Simulation summary

With DFT-PBE, we obtain for Al4Ni3 (001) (space group C2/m) (13.7 Å film) an electron work function of 4.39 eV. With r2SCAN+rVV10, we obtain for HfO4Sn (110) (space group C2/m) (11.3 Å film) an electron affinity (EA) of 4.75 eV. With AM05+SOC, we obtain for NbRu5TaTi3 (space group Pm) (remark: doubtful: it includes the strain energy of another functional's geometry) an energy relative to the composition-weighted average of Ti3Nb2Ru5 and Ti3Ta2Ru5 in their P2/m forms of 0.262 meV atom⁻¹. Calculations on an arsenic-for-sulfur substitution (AsS) (3-fold site) in PbS2Zn (space group R3m) (1 in 14) with r2SCAN+rVV10 yield a ΔE_sub of 2.29 eV. Calculations on ordered Hf0.5Zr0.5N (11-20) (space group P-6m2) (9.4 Å film) with optB88-vdW (remark: doubtful: it includes the strain energy of another functional's geometry) yield a surface energy per unit area of 2.82 J/m². Calculations on the (010) surface of GeSiN2O (space group Cm) (9.0 Å film) with DFT-PBEsol (remark: doubtful: it includes the strain energy of another functional's geometry) yield a surface energy per unit area of 1.92 J/m². Calculations on the (0001) surface of MnCu2 (space group P-3m1) (12.5 Å film) with DFT (LDA) (remark: doubtful) yield an average nearest-neighbor distance ⟨dNN⟩ of 2.430 angstrom, a distance between the top and bottom atomic planes of the slab of 10.33 angstrom and a smallest interatomic separation of 2.430 angstrom. Calculations on SnSi2Ge3 (space group P3m1) with DFT-r2SCAN yield a cell volume per atom of 23.7 Å³/atom. Calculations on CCaO (100) (space group I4mm) (3.6 Å film) with DFT-PBEsol yield a density of states within about 0.2 eV of the Fermi energy of 0.316 states/eV per atom. With r2SCAN+D3(BJ), we obtain for a silicon-for-phosphorus substitution (SiP) (next to 4 Ga) in ordered Ga0.75Al0.25P (space group P-4m2) (1 in 16) (remark: doubtful) a total spin magnetic moment of the cell of 0.261 μ_B and a highest spin moment of any atom of 0.047 μ_B. With DFT-PBE, we obtain for B2 AlRu (110) (17.0 Å film) a density of states within about 0.2 eV of the Fermi energy of 0.902 states/eV per atom. With PBE+D3(BJ), we obtain for an ultrathin sheet of As2O3 (space group P2_1/c) (1 layer) a valence band maximum below the vacuum level of 6.19 eV. With DFT-PBE, we obtain for wurtzite TeZn (11-20) (6.4 Å film) a calculated minimum vertical band gap of 2.288 eV. Measurements on TeZn (P63mc) find an optical gap of 3.13 eV (nanostructure, 1.5 nm, (11-20) face, UV-Vis absorption). Calculations on wurtzite MgO (space group P63mc) with PET-OMat-S (machine-learned potential) yield a cell volume per atom of 12.2 Å³/atom. Experiment gives MgO (Fm-3m) a volume of 9.28 Å³/atom (77 K, diffraction). Calculations on ordered Zr5Al0.5Ga0.5Sn3 (space group P-31m) with PET-MAD-S 1.6 (machine-learned potential) yield a formation energy from the elements of -0.71 eV per atom. With DFT-PBE, we obtain for ordered In0.5Ga0.5Sb0.5As0.5 (11-20) (space group R3m) (8.8 Å film) a calculated minimum vertical band gap of 0.721 eV.